| formula | symmetry | system | theory | remark | result | lab value |
|---|---|---|---|---|---|---|
| CuAu-ordered Ga0.5Al0.5As | P-4m2, no. 115 | phosphorus atom occupying an arsenic lattice site, sublattice concentration 1/16 | GGA-PBEsol | - | theoretical width of the largest electronic gap close to EF 1.038 eV; theoretical energy gap between occupied and unoccupied states 1.038 eV | - |
| berndtite (tin(IV) sulfide) | P-3m1, no. 164 | antimony atom occupying a tin lattice site, sublattice concentration 1/9 | PBE+D3(BJ) | - | theoretical width of the largest electronic gap close to EF 0.231 eV; theoretical energy gap between occupied and unoccupied states 0.000 eV | undoped SnS2 (P-3m1): band gap = 2.14 eV (300 K, optical absorption) |
| zinc-blende ZnS | - | bromine atom occupying a sulfur lattice site, Br doping level: 3.7% | LDA | - | theoretical width of the largest electronic gap close to EF 1.962 eV; theoretical energy gap between occupied and unoccupied states 0.000 eV | undoped ZnS (zincblende, F-43m): band gap = 3.66 eV (300 K, direct) |
| InGa2P3 | I-4m2, no. 119 | germanium atom occupying a gallium lattice site, sublattice concentration 1/10 | GGA-PBEsol | - | theoretical width of the largest electronic gap close to EF 0.875 eV; theoretical energy gap between occupied and unoccupied states 0.000 eV | - |
| Ge3Si3N8 | P-6 | O substituting for N (next to 3 Ge), 6.25% O | GGA-PBE | - | theoretical width of the largest electronic gap close to EF 2.451 eV; theoretical energy gap between occupied and unoccupied states 0.000 eV | - |
| GaSe | - | neutral Se vacancy (site 2 of 3) in a sheet, 36-atom cell | HSE06@PBE | - | theoretical width of the largest electronic gap close to EF 1.841 eV; theoretical energy gap between occupied and unoccupied states 1.841 eV | - |
| 2H-tungsten diselenide | - | tantalum atom occupying a tungsten lattice site, biaxial ε∥ = +0.8% on (0001), 12.5% Ta | PBE+D3(BJ) | - | theoretical width of the largest electronic gap close to EF 0.735 eV; theoretical energy gap between occupied and unoccupied states 0.000 eV | WSe2 (P63/mmc): band gap = 1.2 eV (n-type) |
| ordered Sn0.125Si0.875 | P-43m, no. 215 | neutral silicon antisite on the tin site, calculated in a cell of 64 atoms | HSE06@PBE | - | theoretical width of the largest electronic gap close to EF 0.875 eV; theoretical energy gap between occupied and unoccupied states 0.875 eV | - |
| Sc2ZnGeO6 | R3, no. 146 | neutral scandium vacancy (site 2 of 2), calculated in a cell of 40 atoms | HSE03 | - | theoretical width of the largest electronic gap close to EF 2.289 eV; theoretical energy gap between occupied and unoccupied states 1.663 eV; total magnetization of the cell 3 μ_B; maximum site-projected spin moment 0.714 μ_B | - |
| ordered Sn0.75Ge0.25O2 | Cmmm, no. 65 | neutral oxygen vacancy (site 2 of 3), calculated in a cell of 24 atoms | HSE06@PBE | - | theoretical width of the largest electronic gap close to EF 2.676 eV; theoretical energy gap between occupied and unoccupied states 2.676 eV | - |
| aluminium selenide | R3, no. 146 | antimony atom occupying a selenium lattice site (site 2 of 4), sublattice concentration 1/24 | GGA-PBEsol | - | theoretical width of the largest electronic gap close to EF 1.236 eV; theoretical energy gap between occupied and unoccupied states 0.000 eV | undoped Al2Se3 (α): band gap = 3.1 eV |
| ordered Ga1.5Al0.5O3 | R3, no. 146 | - | PBE+D3 | - | theoretical width of the largest electronic gap close to EF 3.022 eV; theoretical energy gap between occupied and unoccupied states 3.022 eV | Ga1.5Al0.5O3 (alloy, monoclinic beta, C2/m): band gap = 5.15 eV (film, XPS energy loss onset) |
| K4ZnP2 | R-3m, no. 166 | - | HSE | - | theoretical width of the largest electronic gap close to EF 1.689 eV; theoretical energy gap between occupied and unoccupied states 1.689 eV | - |
| ordered AlSe0.25S0.75 | P3m1, no. 156 | neutral selenium vacancy, calculated in a cell of 32 atoms | r²SCANh | - | theoretical width of the largest electronic gap close to EF 1.557 eV; theoretical energy gap between occupied and unoccupied states 1.557 eV | - |
| MnAlO3 | P-1 | neutral Al vacancy, 30-atom cell | r²SCAN | doubtful | theoretical width of the largest electronic gap close to EF 0.543 eV | - |
| cubic diamond (carbon) | - | substitutional oxygen impurity, sublattice concentration 1/32 | optB88-vdW | - | theoretical width of the largest electronic gap close to EF 1.676 eV; theoretical energy gap between occupied and unoccupied states 1.107 eV | undoped C (diamond, Fd-3m): band gap = 5.33 eV (indirect) |
| YScGaN3 | P3m1, no. 156 | germanium atom occupying a gallium lattice site (site 1 of 2), Ge doping level: 25% | r²SCAN | - | theoretical width of the largest electronic gap close to EF 0.897 eV; theoretical energy gap between occupied and unoccupied states 0.000 eV | - |
| NaLuO2 | I41/amd | Pb substituting for Na, 1 in 8 | HSE06@PBE | - | theoretical width of the largest electronic gap close to EF 2.472 eV; theoretical energy gap between occupied and unoccupied states 1.177 eV; total magnetization of the cell 1 μ_B; maximum site-projected spin moment 0.170 μ_B | - |
| YSc2InN4 | P2/m | - | HSEsol | - | theoretical width of the largest electronic gap close to EF 1.786 eV; theoretical energy gap between occupied and unoccupied states 1.786 eV | - |
| ordered Ge0.125Si0.875 | Amm2, no. 38 | neutral silicon interstitial, calculated in a cell of 32 atoms | GGA-PBE | - | theoretical width of the largest electronic gap close to EF 0.425 eV; theoretical energy gap between occupied and unoccupied states 0.000 eV | - |
| ordered Sn0.2Si0.3Ge0.5 | I-4m2, no. 119 | - | SCAN | - | theoretical width of the largest electronic gap close to EF 0.280 eV; theoretical energy gap between occupied and unoccupied states 0.280 eV | - |
| ordered Mg0.5Zn0.5O | R-3m, no. 166 | neutral magnesium antisite on the zinc site, calculated in a cell of 32 atoms | PBE+D3(BJ) | - | theoretical width of the largest electronic gap close to EF 2.259 eV; theoretical energy gap between occupied and unoccupied states 2.259 eV | Mg0.5Zn0.5O (alloy, P63mc): band gap = 4.5 eV (film) |
| K3NbO8 | I-42m, no. 121 | sodium atom occupying a potassium lattice site (8-fold site), sublattice concentration 1/12 | r²SCAN | - | theoretical width of the largest electronic gap close to EF 3.308 eV; theoretical energy gap between occupied and unoccupied states 3.308 eV | - |
| calcium fluoride | Fm-3m, no. 225 | - | optB88-vdW | - | theoretical width of the largest electronic gap close to EF 7.145 eV; theoretical energy gap between occupied and unoccupied states 7.145 eV | band gap = 12.5 eV |
| Sn2GeSiO8 | Cmm2, no. 35 | neutral oxygen vacancy (site 4 of 4), calculated in a cell of 24 atoms | HSE06@PBE | - | theoretical width of the largest electronic gap close to EF 2.353 eV; theoretical energy gap between occupied and unoccupied states 2.353 eV | - |
| cotunnite-type tin(II) chloride | - | aluminum atom occupying a tin lattice site, Al doping level: 25% | MS2 | - | theoretical width of the largest electronic gap close to EF 1.564 eV; theoretical energy gap between occupied and unoccupied states 1.157 eV | undoped SnCl2 (Pnma): band gap = 3.9 eV |
| WMoS2Se2 | P3m1, no. 156 | neutral sulfur vacancy (next to 3 W), biaxially strained by -1.5% in the (0001) plane, cell of 24 atoms | GGA-PBE | - | theoretical width of the largest electronic gap close to EF 0.627 eV; theoretical energy gap between occupied and unoccupied states 0.627 eV | WMoS2Se2 (alloy, P63/mmc): optical gap = 1.74 eV (nanostructure, UV-Vis absorbance) |
| Al4P3Sb | Cm | neutral Al vacancy (site 4 of 4), 32-atom cell | GGA-PBEsol | - | theoretical width of the largest electronic gap close to EF 0.660 eV; theoretical energy gap between occupied and unoccupied states 0.000 eV | - |
| Ru4GeSi3 | R3 | - | r²SCAN | - | theoretical width of the largest electronic gap close to EF 0.240 eV; theoretical energy gap between occupied and unoccupied states 0.240 eV | - |
| Ga7P6As | Cm, no. 8 | aluminum atom occupying a gallium lattice site (site 2 of 4), sublattice concentration 1/14 | HSE06@PBE | - | theoretical width of the largest electronic gap close to EF 2.139 eV; theoretical energy gap between occupied and unoccupied states 2.139 eV | - |
| Sn5SiC6 | P31m | N substituting for C (site 3 of 3), 1 in 18 | GGA-PBEsol | - | theoretical width of the largest electronic gap close to EF 1.102 eV; theoretical energy gap between occupied and unoccupied states 0.000 eV | - |
| B4 magnesium sulphide | - | at a (0001) biaxial strain of +1.6% | GGA-PBEsol | - | theoretical width of the largest electronic gap close to EF 3.117 eV; theoretical energy gap between occupied and unoccupied states 3.117 eV | - |